## Cs1 Mn1 Se3 Y1 [Cmcm]
hybrid DFT (HSE06) results
computed least direct gap: 3.03 eV

## Mo1 O4 Sr1 [F-43m]
hybrid DFT (HSE06) results
computed least direct gap: 6.11 eV

## Sc1 Te3 Tl1 Zn1 [R3m]
hybrid DFT (HSE06) results
computed least direct gap: 1.52 eV

## Cd1 I3 Li1 [R3m]
hybrid DFT (HSE06) results
computed least direct gap: 3.01 eV

## O2 Te1 [P3121]
hybrid DFT (HSE06) results
computed least direct gap: 3.85 eV
measured: O2 Te1 (alpha-O2 Te1 (paratellurite), P41212): smallest direct gap = 3.79 eV (powder, diffuse reflectance spectroscopy)

## Cs1 Hg1 Li1 S2 [I-4m2]
hybrid DFT (HSE06) results
computed least direct gap: 2.27 eV

## scheelite-type CaZnF4
hybrid DFT (HSE06) results
computed least direct gap: 7.62 eV
density: 3.87 g/cm³
energy above competing phases: 6 meV/atom

## F2 Hg1 Tl1 [C2/m]
hybrid DFT (HSE06) results
computed least direct gap: 2.61 eV

## Al3 Li1 P4 Zn1 [Fmm2]
r²SCANh results
computed least direct gap: 2.23 eV
density: 2.72 g/cm³

## LaMgBeH7 [P1]
hybrid DFT (HSE06) results
computed least direct gap: 4.38 eV

## F3 Rb1 V1 [P63/mmc]
r²SCAN+U results
computed least direct gap: 2.94 eV

## Cs2 F6 Po1 [P31c]
hybrid DFT (HSE06) results
computed least direct gap: 6.14 eV
density: 4.75 g/cm³
energy above competing phases: -11 meV/atom

## Ga1 La1 N2 [I-42d]
r²SCANh results
computed least direct gap: 3.19 eV
density: 6.80 g/cm³
energy above competing phases: 152 meV/atom

## As2 Be2 Cu1 Na1 [P4/nmm]
HSEsol results
computed least direct gap: 0.56 eV
density: 4.69 g/cm³

## Li3CuF6 [R-3]
DFT (r2SCAN) results
computed least direct gap: 2.13 eV

## NaIO2F2 [Cmcm]
hybrid DFT (HSE06) results
computed least direct gap: 6.14 eV

## Ag2 Al1 I1 Te2 [I-4m2]
r²SCANh results
computed least direct gap: 1.65 eV
density: 5.39 g/cm³

## LiSi2BN4 [Pc]
DFT (r2SCAN) results
computed least direct gap: 5.27 eV

## B2 O4 Zn1 [P21212]
DFT-PBE results
computed least direct gap: 3.68 eV

## Li1 P1 Sr1 [P-6m2]
HSEsol results
computed least direct gap: 1.70 eV
density: 3.18 g/cm³

## C2 Ca2 S1 [P4/nmm]
hybrid DFT (HSE06) results
computed least direct gap: 3.78 eV

## H2 S3 Si2 [P-421c]
r²SCAN+D4 results
computed least direct gap: 3.63 eV

## Bi1 Na3 O4 [P2/c]
hybrid DFT (HSE06) results
computed least direct gap: 2.72 eV
measured: band gap = 2.61 eV (monoclinic, powder)

## Ba2 H6 Li1 Na1 [Fm-3m]
DFT (r2SCAN) results
computed least direct gap: 2.76 eV